* Be6Te5Se [Cm]: PET-OMat-S (machine-learned potential) E_form -0.44 eV per atom
* ordered Ga0.375Al0.625Sb0.375As0.625 [Cm]: PET-OMat-S+D3(BJ) (machine-learned potential) E_form -0.22 eV per atom
* BiSbSeTe2 [C2/m], atomically thin sheet, 1L: r2SCAN+D3(BJ) E_form -0.21 eV per atom
* GaAlIn4As6 [Cm]: DFT (LDA) (remark: doubtful: it includes the strain energy of another functional's geometry) E_form -0.26 eV per atom
* ordered Ge0.5Si0.5O2 [P-421m]: DFT-r2SCAN (remark: doubtful: it includes the strain energy of another functional's geometry) E_form -2.36 eV per atom
* PtZrS2Se2 [Pm]: DFT (LDA) (remark: doubtful: it includes the strain energy of another functional's geometry) E_form -0.91 eV per atom
* ordered Cs1.5Rb1.5AuGe4 [Pmm2]: PW91 (remark: doubtful: it includes the strain energy of another functional's geometry) E_form -0.28 eV per atom
* ordered Sc0.5In0.5N [C2/m]: DFT-PBE (remark: doubtful: it includes the strain energy of another functional's geometry) E_form -0.76 eV per atom
* ordered Sn0.5Si0.5O2 [P321]: DFT-PBEsol E_form -2.08 eV per atom
* Al2CuO4 spinel: DFT (LDA) (remark: doubtful: it includes the strain energy of another functional's geometry) E_form -2.56 eV per atom [expt.: formation enthalpy = -1824 kJ/mol (powder, DSC of the reaction with CO)]
* L12 Ga3Lu: DFT-PBEsol (remark: doubtful: it includes the strain energy of another functional's geometry) E_form -0.52 eV per atom [expt.: formation enthalpy = -209 kJ/mol (high-temperature direct synthesis calorimetry)]
* TiSiO4 [F-43m]: r2SCAN+D3(BJ)-ATM (remark: doubtful: it includes the strain energy of another functional's geometry) E_form -3.08 eV per atom
* 1T-PtSe2, atomically thin sheet, 1L: DFT-PBE (remark: doubtful: it includes the strain energy of another functional's geometry) E_form -0.38 eV per atom
* wurtzite MgTe [P63mc]: PET-OMAD-S+D3(BJ) (machine-learned potential) E_form -0.76 eV per atom [expt.: formation enthalpy = -208 kJ/mol (wurtzite (B4), 298 K)]
* GaAl5Sb2As4 [P3m1]: r2SCAN+D3(BJ) (remark: doubtful: it includes the strain energy of another functional's geometry) E_form -0.40 eV per atom
* Hf3Sn2GeSi2O16 [Pmm2]: MACE-MPA-0 (machine-learned potential) E_form -2.64 eV per atom